BaRuTaO6 (space group P312) by r2SCAN => band gap pressure coefficient -1.6 meV/GPa, calculated band-gap deformation potential dE_g/d ln V 0.15 eV, calculated direct-gap volume deformation potential a_V -0.03 eV, logarithmic volume derivative of the magnetic moment 0.04, bulk modulus −V(∂P/∂V) 90.2 GPa
cubic Sr2Si (space group Fm-3m) by r2SCAN => band gap pressure coefficient -44.7 meV/GPa, calculated band-gap deformation potential dE_g/d ln V 1.38 eV, calculated direct-gap volume deformation potential a_V 1.38 eV, bulk modulus −V(∂P/∂V) 30.9 GPa
ordered In1.5Al0.5O3 (space group R-3) by r2SCAN => band gap pressure coefficient 38.5 meV/GPa, calculated band-gap deformation potential dE_g/d ln V -6.96 eV, calculated direct-gap volume deformation potential a_V -6.27 eV, bulk modulus −V(∂P/∂V) 181 GPa
Y2RuO6 (space group P21/c) by r2SCAN => band gap pressure coefficient -13.3 meV/GPa, calculated band-gap deformation potential dE_g/d ln V 0.91 eV, calculated direct-gap volume deformation potential a_V 1.31 eV, logarithmic volume derivative of the magnetic moment 0.23, bulk modulus −V(∂P/∂V) 68.3 GPa
MnC6O6N2H6S2F6 (space group P-1) by r²SCAN+U+rVV10 => band gap pressure coefficient -69.5 meV/GPa, calculated band-gap deformation potential dE_g/d ln V 0.84 eV, calculated direct-gap volume deformation potential a_V 1.46 eV, logarithmic volume derivative of the magnetic moment -0.02, bulk modulus −V(∂P/∂V) 12.1 GPa
CoMnCrO4 (space group P4_122) by r²SCAN+U => band gap pressure coefficient -2.4 meV/GPa, calculated band-gap deformation potential dE_g/d ln V 0.43 eV, calculated direct-gap volume deformation potential a_V 0.44 eV, logarithmic volume derivative of the magnetic moment 0.25, bulk modulus −V(∂P/∂V) 183 GPa
BaTi2O5 (space group C2/m) by r2SCAN => band gap pressure coefficient 2.8 meV/GPa, calculated band-gap deformation potential dE_g/d ln V -0.37 eV, calculated direct-gap volume deformation potential a_V -0.64 eV, bulk modulus −V(∂P/∂V) 133 GPa
BaMn(CO3)2 (space group R-3) by r²SCAN+U => band gap pressure coefficient -84.9 meV/GPa, calculated band-gap deformation potential dE_g/d ln V 5.56 eV, calculated direct-gap volume deformation potential a_V 5.55 eV, logarithmic volume derivative of the magnetic moment 0.04, bulk modulus −V(∂P/∂V) 65.4 GPa
BaS2 (space group C2/c) by r²SCAN+rVV10 => band gap pressure coefficient -5.7 meV/GPa, calculated band-gap deformation potential dE_g/d ln V 0.23 eV, calculated direct-gap volume deformation potential a_V 0.34 eV, bulk modulus −V(∂P/∂V) 39.9 GPa
ordered Ba0.8Sr0.2Te (space group I4/mmm) by r²SCAN+rVV10 => band gap pressure coefficient -63.2 meV/GPa, calculated band-gap deformation potential dE_g/d ln V 2.09 eV, calculated direct-gap volume deformation potential a_V 2.02 eV, bulk modulus −V(∂P/∂V) 33.0 GPa
Rb2Ba6Sb5HO (space group I4/mcm) by r²SCAN+rVV10 => band gap pressure coefficient -29.8 meV/GPa, calculated band-gap deformation potential dE_g/d ln V 0.82 eV, calculated direct-gap volume deformation potential a_V 1.00 eV, bulk modulus −V(∂P/∂V) 27.4 GPa
MoFe2P12 (space group Pbcn) by r2SCAN => band gap pressure coefficient 4.3 meV/GPa, calculated band-gap deformation potential dE_g/d ln V -0.66 eV, calculated direct-gap volume deformation potential a_V -1.10 eV, bulk modulus −V(∂P/∂V) 154 GPa
Zn4P6N12S (space group I-43m) by r2SCAN => band gap pressure coefficient 47.8 meV/GPa, calculated band-gap deformation potential dE_g/d ln V -7.90 eV, calculated direct-gap volume deformation potential a_V -8.27 eV, bulk modulus −V(∂P/∂V) 165 GPa
SrSbF5 (space group Pbcm) by r2SCAN => band gap pressure coefficient -8.7 meV/GPa, calculated band-gap deformation potential dE_g/d ln V 0.39 eV, calculated direct-gap volume deformation potential a_V -0.77 eV, bulk modulus −V(∂P/∂V) 44.2 GPa
CuMg30AlO32 (space group P4/mmm) by r2SCAN => band gap pressure coefficient 35.9 meV/GPa, calculated band-gap deformation potential dE_g/d ln V -6.01 eV, bulk modulus −V(∂P/∂V) 168 GPa
SrC4O4·3H2O (space group P-1) by r²SCAN+rVV10 => band gap pressure coefficient -35.9 meV/GPa, calculated band-gap deformation potential dE_g/d ln V 1.45 eV, calculated direct-gap volume deformation potential a_V 0.55 eV, bulk modulus −V(∂P/∂V) 40.3 GPa
Rb5AuAs2 (space group P6_3/mmc) by r²SCAN+rVV10 => band gap pressure coefficient 108 meV/GPa, calculated band-gap deformation potential dE_g/d ln V -1.96 eV, calculated direct-gap volume deformation potential a_V -2.63 eV, bulk modulus −V(∂P/∂V) 18.2 GPa
GdVO4 (space group P4/nbm) by r2SCAN => band gap pressure coefficient -1.0 meV/GPa, calculated band-gap deformation potential dE_g/d ln V 0.15 eV, calculated direct-gap volume deformation potential a_V 0.08 eV, logarithmic volume derivative of the magnetic moment 0.02, bulk modulus −V(∂P/∂V) 147 GPa; vs experimental value: GdVO4 (I41/amd): bulk modulus = 114.6 GPa (powder, ultrasonic measurements)
Ba2Fe7O18 (space group P-1) by r²SCAN+U => band gap pressure coefficient 2.6 meV/GPa, calculated band-gap deformation potential dE_g/d ln V -0.32 eV, calculated direct-gap volume deformation potential a_V 0.28 eV, logarithmic volume derivative of the magnetic moment 0.56, bulk modulus −V(∂P/∂V) 121 GPa
Zn2P2Se6 (space group R-3) by r²SCAN+rVV10 => band gap pressure coefficient 53.5 meV/GPa, calculated band-gap deformation potential dE_g/d ln V -1.37 eV, calculated direct-gap volume deformation potential a_V -1.13 eV, bulk modulus −V(∂P/∂V) 25.6 GPa
Y2CrVO8 (space group F222) by r²SCAN+U => band gap pressure coefficient 2.0 meV/GPa, calculated band-gap deformation potential dE_g/d ln V -0.27 eV, calculated direct-gap volume deformation potential a_V 0.03 eV, logarithmic volume derivative of the magnetic moment 0.37, bulk modulus −V(∂P/∂V) 135 GPa
KCd4V3O12 (space group Cc) by r2SCAN => band gap pressure coefficient 10.9 meV/GPa, calculated band-gap deformation potential dE_g/d ln V -1.01 eV, calculated direct-gap volume deformation potential a_V -1.45 eV, bulk modulus −V(∂P/∂V) 92.9 GPa
RbZnP3O9 (space group R32) by r2SCAN => band gap pressure coefficient -7.1 meV/GPa, calculated band-gap deformation potential dE_g/d ln V 0.35 eV, bulk modulus −V(∂P/∂V) 48.8 GPa
TlF (space group Pbcm) by r²SCAN+rVV10 => band gap pressure coefficient -140 meV/GPa, calculated band-gap deformation potential dE_g/d ln V 3.03 eV, calculated direct-gap volume deformation potential a_V 2.79 eV, bulk modulus −V(∂P/∂V) 21.6 GPa; vs experimental value: bulk modulus = 19.1 GPa
Ca2CoSbO6 (space group P21/m) by r²SCAN+U => band gap pressure coefficient 4.6 meV/GPa, calculated band-gap deformation potential dE_g/d ln V -0.75 eV, calculated direct-gap volume deformation potential a_V -0.60 eV, logarithmic volume derivative of the magnetic moment -0.01, bulk modulus −V(∂P/∂V) 163 GPa
EuCl3 (space group P21/m) by r²SCAN+rVV10 => band gap pressure coefficient 11.1 meV/GPa, calculated band-gap deformation potential dE_g/d ln V -0.41 eV, calculated direct-gap volume deformation potential a_V -0.87 eV, logarithmic volume derivative of the magnetic moment 0.13, bulk modulus −V(∂P/∂V) 37.0 GPa
melilite-type Y2Be2GeO7 by r2SCAN => band gap pressure coefficient 29.9 meV/GPa, calculated band-gap deformation potential dE_g/d ln V -4.95 eV, calculated direct-gap volume deformation potential a_V -4.95 eV, bulk modulus −V(∂P/∂V) 165 GPa
SrLa2O4 (space group Pnma) by r2SCAN => band gap pressure coefficient -35.6 meV/GPa, calculated band-gap deformation potential dE_g/d ln V 2.79 eV, bulk modulus −V(∂P/∂V) 78.5 GPa
InZr2(PO4)3 (space group R-3c) by r2SCAN => band gap pressure coefficient 7.8 meV/GPa, calculated band-gap deformation potential dE_g/d ln V -0.97 eV, calculated direct-gap volume deformation potential a_V -1.13 eV, bulk modulus −V(∂P/∂V) 126 GPa
CaMoSiO5 (space group C2/c) by r²SCAN+U => band gap pressure coefficient -14.0 meV/GPa, calculated band-gap deformation potential dE_g/d ln V 1.72 eV, calculated direct-gap volume deformation potential a_V 0.23 eV, logarithmic volume derivative of the magnetic moment 0.09, bulk modulus −V(∂P/∂V) 122 GPa
ZnInAlSe4 (space group I-4) by r²SCAN+rVV10 => band gap pressure coefficient 30.7 meV/GPa, calculated band-gap deformation potential dE_g/d ln V -1.33 eV, calculated direct-gap volume deformation potential a_V -1.33 eV, bulk modulus −V(∂P/∂V) 43.4 GPa
Ba3Ga2As4 (space group C2/c) by r²SCAN+rVV10 => band gap pressure coefficient -2.8 meV/GPa, calculated band-gap deformation potential dE_g/d ln V 0.12 eV, bulk modulus −V(∂P/∂V) 42.2 GPa